* WCo4Ti5 (P4/mmm): SevenNet-0 (machine-learned potential) polycrystalline shear modulus in the Voigt-Reuss-Hill approximation 18.01 GPa, Hill Young's modulus E_H 52.25 GPa, elastic stiffness coefficient c11 218.2 GPa, elastic stiffness coefficient c12 156.7 GPa, elastic stiffness coefficient c13 162.7 GPa, elastic stiffness coefficient c33 199.5 GPa
* ScSeCl (#59): MACE-MPA-0+D3(BJ) (machine-learned potential) polycrystalline shear modulus in the Voigt-Reuss-Hill approximation 21.35 GPa, Hill Young's modulus E_H 53.72 GPa, ν_H 0.258
* CaAl2As2 (#194), on the lattice of CaTl2As2: PET-OMat-S (machine-learned potential) polycrystalline shear modulus in the Voigt-Reuss-Hill approximation 22.98 GPa, Hill Young's modulus E_H 49.37 GPa, elastic stiffness coefficient c11 52.58 GPa, elastic stiffness coefficient c12 4.28 GPa, elastic stiffness coefficient c13 1.07 GPa, elastic stiffness coefficient c33 55.99 GPa
* NbCuAl (#74), on the lattice of ZrCuAl: MACE-MPA-0 (machine-learned potential) polycrystalline shear modulus in the Voigt-Reuss-Hill approximation 56.62 GPa, Hill Young's modulus E_H 138.5 GPa, ν_H 0.223, longitudinal sound speed in the polycrystalline material 5.047 km/s, S-wave velocity of the polycrystalline material 3.014 km/s, θ_D from elastic constants 391.8 K
* Co3PdPt2 (#38): EAM (force field) polycrystalline shear modulus in the Voigt-Reuss-Hill approximation 49.14 GPa, Hill Young's modulus E_H 137.2 GPa, ν_H 0.395, longitudinal sound speed in the polycrystalline material 4.411 km/s, S-wave velocity of the polycrystalline material 1.835 km/s, θ_D from elastic constants 264.4 K
* ordered Hg0.75Mg0.25S (#38): PBEsol polycrystalline shear modulus in the Voigt-Reuss-Hill approximation 15.96 GPa, Hill Young's modulus E_H 43.93 GPa, ν_H 0.377, longitudinal sound speed in the polycrystalline material 3.567 km/s, S-wave velocity of the polycrystalline material 1.588 km/s, θ_D from elastic constants 183.1 K
* Mg2Y2O5 (P63/mmc), on the lattice of Mg2Sc2O5: MACE-MPA-0 (machine-learned potential) polycrystalline shear modulus in the Voigt-Reuss-Hill approximation 38.82 GPa, Hill Young's modulus E_H 109.8 GPa, elastic stiffness coefficient c11 318.8 GPa, elastic stiffness coefficient c12 277.2 GPa, elastic stiffness coefficient c13 128.3 GPa, elastic stiffness coefficient c33 273.4 GPa
* NiCdC6N6 (Fm-3m): r2SCAN polycrystalline shear modulus in the Voigt-Reuss-Hill approximation 11.80 GPa, Hill Young's modulus E_H 32.73 GPa, elastic stiffness coefficient c11 94.66 GPa, elastic stiffness coefficient c12 24.79 GPa, elastic stiffness coefficient c44 4.51 GPa
* 3R-CaSi2 (#166): MACE-MPA-0 (machine-learned potential) polycrystalline shear modulus in the Voigt-Reuss-Hill approximation 44.88 GPa, Hill Young's modulus E_H 111.5 GPa, elastic stiffness coefficient c11 131.2 GPa, elastic stiffness coefficient c12 47.77 GPa, elastic stiffness coefficient c13 30.70 GPa, elastic stiffness coefficient c33 167.2 GPa
* Ga2AlAs2Sb (P3m1): PBEsol polycrystalline shear modulus in the Voigt-Reuss-Hill approximation 33.80 GPa, Hill Young's modulus E_H 85.97 GPa, elastic stiffness coefficient c11 110.5 GPa, elastic stiffness coefficient c12 44.30 GPa, elastic stiffness coefficient c13 30.63 GPa, elastic stiffness coefficient c33 133.3 GPa
* In8N7Sb (#115): PBEsol polycrystalline shear modulus in the Voigt-Reuss-Hill approximation 40.23 GPa, Hill Young's modulus E_H 107.7 GPa, elastic stiffness coefficient c11 172.8 GPa, elastic stiffness coefficient c12 66.93 GPa, elastic stiffness coefficient c13 94.76 GPa, elastic stiffness coefficient c33 139.3 GPa
* C16H24I4CuN2 (#5): rVV10 polycrystalline shear modulus in the Voigt-Reuss-Hill approximation 4.34 GPa, Hill Young's modulus E_H 11.45 GPa, largest single-site spin moment (m_max) 0.320 μB, ν_H 0.320
* InTlCl6 (#148): PBEsol polycrystalline shear modulus in the Voigt-Reuss-Hill approximation 14.55 GPa, Hill Young's modulus E_H 36.56 GPa, elastic stiffness coefficient c11 39.20 GPa, elastic stiffness coefficient c12 11.08 GPa, elastic stiffness coefficient c13 19.72 GPa
* Cr2Ru (#164): MACE-MPA-0 (machine-learned potential) polycrystalline shear modulus in the Voigt-Reuss-Hill approximation 85.49 GPa, Hill Young's modulus E_H 224.6 GPa, elastic stiffness coefficient c11 324.4 GPa, elastic stiffness coefficient c12 147.6 GPa, elastic stiffness coefficient c13 122.6 GPa, elastic stiffness coefficient c33 372.0 GPa
* Re5In (Cmmm): SevenNet-l3i5 (machine-learned potential) polycrystalline shear modulus in the Voigt-Reuss-Hill approximation 54.90 GPa, Hill Young's modulus E_H 154.1 GPa, ν_H 0.403, longitudinal sound speed in the polycrystalline material 4.323 km/s, S-wave velocity of the polycrystalline material 1.741 km/s, θ_D from elastic constants 233.1 K
* ordered Sn0.5Ge0.5Te (#123): PBEsol polycrystalline shear modulus in the Voigt-Reuss-Hill approximation 36.43 GPa, Hill Young's modulus E_H 88.61 GPa, elastic stiffness coefficient c11 99.68 GPa, elastic stiffness coefficient c12 57.34 GPa, elastic stiffness coefficient c13 0.23 GPa, elastic stiffness coefficient c33 153.3 GPa
* Y4AuCd (#123): MACE-MPA-0 (machine-learned potential) polycrystalline shear modulus in the Voigt-Reuss-Hill approximation 23.48 GPa, Hill Young's modulus E_H 61.26 GPa, elastic stiffness coefficient c11 78.66 GPa, elastic stiffness coefficient c12 30.00 GPa, elastic stiffness coefficient c13 45.22 GPa, elastic stiffness coefficient c33 74.11 GPa
* IrCu6 (C2/m): MACE-MPA-0 (machine-learned potential) polycrystalline shear modulus in the Voigt-Reuss-Hill approximation 51.60 GPa, Hill Young's modulus E_H 139.2 GPa, ν_H 0.349, longitudinal sound speed in the polycrystalline material 4.513 km/s, S-wave velocity of the polycrystalline material 2.172 km/s, θ_D from elastic constants 313.8 K
* Zr2RuSi3 (P63/mmc): SevenNet-0 (machine-learned potential) polycrystalline shear modulus in the Voigt-Reuss-Hill approximation 47.16 GPa, Hill Young's modulus E_H 129.5 GPa, elastic stiffness coefficient c11 237.2 GPa, elastic stiffness coefficient c12 147.9 GPa, elastic stiffness coefficient c13 122.0 GPa, elastic stiffness coefficient c33 276.6 GPa
* ordered K0.5Rb2.5AuBr2 (#12): PET-MAD-S 1.6 (machine-learned potential) polycrystalline shear modulus in the Voigt-Reuss-Hill approximation 7.12 GPa, Hill Young's modulus E_H 17.90 GPa, ν_H 0.258, longitudinal sound speed in the polycrystalline material 2.336 km/s, S-wave velocity of the polycrystalline material 1.335 km/s, θ_D from elastic constants 128.2 K
* wurtzite InN: PET-OMat-S+D3(BJ) (machine-learned potential) polycrystalline shear modulus in the Voigt-Reuss-Hill approximation 57.97 GPa, Hill Young's modulus E_H 151.2 GPa, elastic stiffness coefficient c11 213.3 GPa, elastic stiffness coefficient c12 97.23 GPa, elastic stiffness coefficient c13 83.27 GPa, elastic stiffness coefficient c33 207.1 GPa [observed: C12 104 GPa (wurtzite, 300 K); InN (P63mc): C11 225 GPa (film, grazing-incidence inelastic x-ray scattering), C13 108 GPa (film, grazing-incidence inelastic x-ray scattering), C33 265 GPa (film, grazing-incidence inelastic x-ray scattering)]
* Sc4PTeSeS (#10): PET-OMAD-S (machine-learned potential) polycrystalline shear modulus in the Voigt-Reuss-Hill approximation 56.93 GPa, Hill Young's modulus E_H 140.7 GPa, ν_H 0.235, longitudinal sound speed in the polycrystalline material 5.897 km/s, S-wave velocity of the polycrystalline material 3.469 km/s, θ_D from elastic constants 423.7 K
* ordered Au3In0.5Al0.5 (#123): MACE-MPA-0 (machine-learned potential) polycrystalline shear modulus in the Voigt-Reuss-Hill approximation 6.48 GPa, Hill Young's modulus E_H 19.09 GPa, elastic stiffness coefficient c11 121.7 GPa, elastic stiffness coefficient c12 112.1 GPa, elastic stiffness coefficient c13 105.8 GPa, elastic stiffness coefficient c33 129.4 GPa
* VNiSi3 (#10): MACE-MPA-0 (machine-learned potential) polycrystalline shear modulus in the Voigt-Reuss-Hill approximation 46.56 GPa, Hill Young's modulus E_H 122.6 GPa, ν_H 0.317, longitudinal sound speed in the polycrystalline material 6.154 km/s, S-wave velocity of the polycrystalline material 3.186 km/s, θ_D from elastic constants 440.1 K
* RbSnBi (#186): r2SCAN polycrystalline shear modulus in the Voigt-Reuss-Hill approximation 12.44 GPa, Hill Young's modulus E_H 31.29 GPa, elastic stiffness coefficient c11 40.66 GPa, elastic stiffness coefficient c12 16.44 GPa, elastic stiffness coefficient c13 12.59 GPa, elastic stiffness coefficient c33 31.34 GPa
* MgLa2CoAu (#123): MACE-MPA-0 (machine-learned potential) polycrystalline shear modulus in the Voigt-Reuss-Hill approximation 14.63 GPa, Hill Young's modulus E_H 39.42 GPa, elastic stiffness coefficient c11 62.44 GPa, elastic stiffness coefficient c12 36.72 GPa, elastic stiffness coefficient c13 25.02 GPa, elastic stiffness coefficient c33 89.48 GPa
* WV2C (#63): MACE-MPA-0 (machine-learned potential) polycrystalline shear modulus in the Voigt-Reuss-Hill approximation 78.48 GPa, Hill Young's modulus E_H 214.7 GPa, ν_H 0.368, longitudinal sound speed in the polycrystalline material 5.906 km/s, S-wave velocity of the polycrystalline material 2.703 km/s, θ_D from elastic constants 401.7 K
* Ba4AsSe3 (#221): PET-MAD-S 1.6 (machine-learned potential) polycrystalline shear modulus in the Voigt-Reuss-Hill approximation 23.35 GPa, Hill Young's modulus E_H 58.39 GPa, elastic stiffness coefficient c11 83.22 GPa, elastic stiffness coefficient c12 16.77 GPa, elastic stiffness coefficient c44 18.39 GPa, ν_H 0.250
* La2PtAu (Pmc21): PET-OMat-S (machine-learned potential) polycrystalline shear modulus in the Voigt-Reuss-Hill approximation 19.95 GPa, Hill Young's modulus E_H 54.97 GPa, ν_H 0.378, longitudinal sound speed in the polycrystalline material 3.121 km/s, S-wave velocity of the polycrystalline material 1.383 km/s, θ_D from elastic constants 155.6 K
* Sr2Ag2SeTeF2 (#35): SevenNet-0 (machine-learned potential) polycrystalline shear modulus in the Voigt-Reuss-Hill approximation 16.11 GPa, Hill Young's modulus E_H 43.42 GPa, highest Gamma-point phonon wavenumber of the calculated cell 268.1 1/cm, ΔE vs. P4mm order 2.772 meV/atom, ν_H 0.347, longitudinal sound speed in the polycrystalline material 3.391 km/s
* Cs2PdS2 (#71): SevenNet-l3i5+D3(BJ) (machine-learned potential) polycrystalline shear modulus in the Voigt-Reuss-Hill approximation 15.81 GPa, Hill Young's modulus E_H 41.26 GPa, ν_H 0.305, longitudinal sound speed in the polycrystalline material 3.347 km/s, S-wave velocity of the polycrystalline material 1.773 km/s, θ_D from elastic constants 192.4 K
* LuIn2BiTe4 (#10): N12 polycrystalline shear modulus in the Voigt-Reuss-Hill approximation 17.24 GPa, Hill Young's modulus E_H 43.62 GPa, ν_H 0.265, longitudinal sound speed in the polycrystalline material 2.760 km/s, S-wave velocity of the polycrystalline material 1.561 km/s, θ_D from elastic constants 161.2 K